With DFT-r2SCAN, we obtain for Sr₂SI₂ (P-3m1) a formation energy of -2.12 eV/atom.
With r2SCAN+U+rVV10, we obtain for FrBaCrF5 (I4/mmm) a formation energy of -3.29 eV/atom.
With DFT-HSE06, we obtain for NaCuO (I4/mmm) a formation energy of -1.04 eV/atom.
With DFT-r2SCAN, we obtain for LaYGe₃ (C222₁) a formation energy of -0.83 eV/atom.
With r2SCAN+rVV10, we obtain for NiIBr (Pnma) a formation energy of -0.47 eV/atom.
Calculations on Ta₂V₂Fe₃ (P6/mmm) with DFT-r2SCAN yield a formation energy of -0.10 eV/atom.
Calculations on Pt₂SnTe₂ (P6₃/mmc) with r2SCAN+rVV10 yield a formation energy of -0.47 eV/atom.
Calculations on Ag₂HgO₂ (P4₃2₁2) with DFT-PBE yield a formation energy of -0.19 eV/atom.
Calculations on CoBeSi (Imm2) (NSP calculation) with DFT-r2SCAN yield a formation energy of -0.32 eV/atom.
Calculations on calcium selenite (P2₁3) with DFT-PBE yield a formation energy of -1.86 eV/atom.
With DFT-r2SCAN, we obtain for LiAl₂ (Fd-3m) a formation energy of -0.04 eV/atom.
Calculations on KPd₂P₂ (P4/mmm) (NSP calculation) with r2SCAN+rVV10 yield a formation energy of -0.50 eV/atom.
Calculations on calcium sulfate (I4₁/a) with DFT-PBE yield a formation energy of -2.11 eV/atom. Experiment gives CaSO4 (Cmcm) a formation enthalpy of -1434 kJ/mol (high-temperature oxide melt solution calorimetry).
With DFT-r2SCAN, we obtain for LiBe₂AlS₄ (Pmn2₁) a formation energy of -1.30 eV/atom.
Calculations on La₂GaGe₂ (C2/c) with DFT-r2SCAN yield a formation energy of -0.81 eV/atom.
With r2SCAN+rVV10, we obtain for K₂NiO₂ (Immm) a formation energy of -1.34 eV/atom.
Calculations on SrRhZn2 (R-3m) with DFT-r2SCAN yield a formation energy of -0.39 eV/atom.
With r2SCAN+rVV10, we obtain for AlWReO₈ (P3m1) a formation energy of -2.27 eV/atom.
With DFT-r2SCAN, we obtain for ordered Sr₀.₅Ca₀.₅NiO₃ (P3m1) a formation energy of -1.90 eV/atom.
Calculations on BeZr₂O₂N₂ (P2₁2₁2) with DFT-r2SCAN yield a formation energy of -2.41 eV/atom.
With DFT-PBE, we obtain for Si₂B₂O₇ (C2) a formation energy of -2.58 eV/atom.
With DFT-r2SCAN, we obtain for La₂Pt₂Sb (P4/mbm) a formation energy of -1.25 eV/atom.
Calculations on PdRuF₆ (R-3) with DFT-r2SCAN yield a formation energy of -1.79 eV/atom.
With DFT-r2SCAN, we obtain for ordered Ta₀.₂₅Nb₀.₇₅ (Pm-3n) a formation energy of 0.06 eV/atom.
Calculations on Pd₃O₂(P₂O₇) (C2/m) with DFT-r2SCAN yield a formation energy of -1.30 eV/atom.
With optB86b-vdW, we obtain for tin triphosphide (R-3m) a formation energy of -0.05 eV/atom.
With r2SCANh, we obtain for chalcopyrite CdSiAs2 (I-42d) a formation energy of -0.22 eV/atom. Measurements on CdSiAs2 (I-42d) find a formation enthalpy of -74.5 kJ/mol.
Calculations on KPdCl₃ (Pnma) with DFT-r2SCAN yield a formation energy of -1.31 eV/atom.
Calculations on KBe₂PS (I4mm) with DFT-r2SCAN yield a formation energy of -0.88 eV/atom.
With r2SCAN+rVV10, we obtain for PrMgPb₇ (F-43m) a formation energy of -0.05 eV/atom.
With DFT-r2SCAN, we obtain for Hg₆Si₃Te₁₁ (P1) a formation energy of -0.12 eV/atom.
Calculations on BaSrZr₂O₃N₂ (P4/nmm) with DFT-PBEsol yield a formation energy of -2.51 eV/atom.